At the rVV10 level, SnCl3 (R-3) shows a computed energy gap of 2.2 eV. At the HSE06 level, Ga₆P₃As₂Sb (P-4m2) shows a computed energy gap of 1.4 eV. At the HSE06 level, Ga4BP5 (I-4m2) shows a computed energy gap of 1.4 eV. According to BEEF-vdW, Ni3N (P6322) (+1.2% biaxial strain in the (10-10) plane) has a computed energy gap of 0.0 eV. At the HSE06 level, Ba4Pd4Te3Se (Imm2) (+3% biaxial strain in the (010) plane) shows a computed energy gap of 0.5 eV. At the r2SCAN level, PbSi₇C₂Ge₆ (Imm2) (+0.8% uniaxial strain along [001]) shows a computed energy gap of 0.0 eV. At the mTASK level, CdI2-type silicon(IV) sulfide (P-3m1) shows a computed energy gap of 2.6 eV. According to HSE06+D3(BJ), BiIn₂SbTe₆ (Pm) (+3% biaxial strain in the (001) plane) has a computed energy gap of 0.5 eV. At the HSE06 level, Hf₃TiSe₈ (C2/m) shows a computed energy gap of 0.3 eV. When unstrained CdTe (cubic, F-43m) is measured, the band gap is 1.45 eV. According to HSE06, cinnabar-type cadmium(II) telluride (+1% uniaxial strain along [1-100]) has a computed energy gap of 0.9 eV. According to r2SCAN, In5P4Sb (Cm) (+2% uniaxial strain along [100]) has a computed energy gap of 0.3 eV. According to LDA, Au₃AgZn₄ (R-3m) (at 5 GPa) has a computed energy gap of 0.0 eV. According to N12, Zn₂Hg₂SeTe₃ (Pmm2) has a computed energy gap of 0.0 eV. According to rSCAN, ZrTaGa₄Al₆ (I-42m) has a computed energy gap of 0.0 eV. According to r2SCAN, Ti6HfNb2In3 (Cmmm) (+1.2% biaxial strain in the (001) plane) has a computed energy gap of 0.0 eV. According to PBEsol, Sn₂SeTe (Pmm2) has a computed energy gap of 0.0 eV. At the HSE06+D3(BJ) level, delta-Sb₂Te (+1.6% uniaxial strain along [1-100]) shows a computed energy gap of 0.0 eV. According to MVS, Co₂VSi₃ (P-4m2) has a computed energy gap of 0.0 eV. According to PBEsol, Sc₂GaAlN₄ (P4/mmm) (at 5 GPa) has a computed energy gap of 0.5 eV. In experiments on Ni3In (P63/mmc), the band gap is 0 eV (a metal, no gap). At the r2SCAN+SOC level, Ni3In (Pm-3m) shows a computed energy gap of 0.0 eV. According to HSE06, TaNbCo₃Ni (R3m) has a computed energy gap of 0.0 eV. According to r2SCAN, K₆B₂As₃P (P1) has a computed energy gap of 1.9 eV. When GaPO4 (P3121) is measured, the band gap is 7.1 eV. According to HISS, GaPO4 (I-4) has a computed energy gap of 7.8 eV. At the r2SCAN level, La₂SeO (P4/mmm) shows a computed energy gap of 0.0 eV. According to AM05, BeZnPb2P2As2 (P1) has a computed energy gap of 0.0 eV. According to r2SCAN+SOC, Y2Ga2Se (R-3m) has a computed energy gap of 0.0 eV. According to LDA, BaCa2S3 (P-3m1) (on the lattice of BaSr2S3) has a computed energy gap of 2.0 eV. According to HSE06, RuNi₂Al₃ (P4/mmm) has a computed energy gap of 0.0 eV. Measurements on unstrained NbN (phase not stated) find a band gap of 0 eV (a metal, no gap). At the HSE06 level, WC-type niobium mononitride (-3% biaxial strain in the (10-10) plane, other dimensions held) shows a computed energy gap of 0.0 eV. Experimentally, unstrained MgF2 (P42/mnm) has a band gap of 12.4 eV (reflectance). According to HSE06@PBE, rutile magnesium difluoride (P4₂/mnm) (+3% shear strain between [001] and [110]) has a computed energy gap of 9.3 eV. According to HSE06, Zn₅S₄Te (I-4) has a computed energy gap of 3.0 eV. At the r2SCANh level, cubic monocalcium silicate perovskite shows a computed energy gap of 5.8 eV.